DFT results

1. V13Cu3 (space group P4/mmm): LDA volume 12 Å³ per atom
2. K3RbSeTe4 (space group Imm2, no. 44): PBE volume 43 Å³ per atom
3. PtNi3GeSi3 (space group Pm, no. 6): PBEsol volume 13 Å³ per atom
4. RuFe2Pd (space group P4/mmm, no. 123): PBEsol (remark: doubtful) volume 13 Å³ per atom
5. Sn2GeSi5 (space group P3m1, no. 156): PBEsol volume 23 Å³ per atom
6. Pt6Si5 (space group P21/m): r2SCAN volume 15 Å³ per atom
7. Na2Ba6BiAsO12 (space group R-3): LDA volume 16 Å³ per atom
8. w-BN (space group P63mc): LDA volume 6 Å³ per atom [expt.: BN (F-43m): volume = 5.91 Å³/atom (diffraction)]
9. bct Sn (space group I4/mmm, no. 139): PW91 volume 27 Å³ per atom [expt.: volume = 29.51 Å³/atom (diffraction)]
10. HfGeO4 (space group Cmmm, no. 65): MACE-MPA-0 (machine-learned potential) volume 11 Å³ per atom [expt.: HfGeO4 (I41/a): volume = 10.34 Å³/atom (diffraction)]
11. CaCu5 (space group P6/mmm, no. 191), biaxially strained by +1.5% in the (0001) plane: PBEsol volume 15 Å³ per atom
12. BaSrHf2O6 (space group P4/mmm), +2% uniaxial strain along [110]: r2SCAN volume 14 Å³ per atom
13. cubic SrTiO3, biaxially strained by +0.8% in the (110) plane: MS2 volume 12 Å³ per atom [expt.: unstrained SrTiO3 (Pm-3m): volume = 11.91 Å³/atom (diffraction)]
14. Sc4O3S3 (space group P2/m): r²SCAN+D3(BJ) volume 15 Å³ per atom
15. Cd4NiSe5 (space group R3m), at 2 GPa: PBEsol volume 25 Å³ per atom
16. TiSiO4 (space group P-3m1, no. 164), at 4 GPa: PET-OMat-S (machine-learned potential) volume 20 Å³ per atom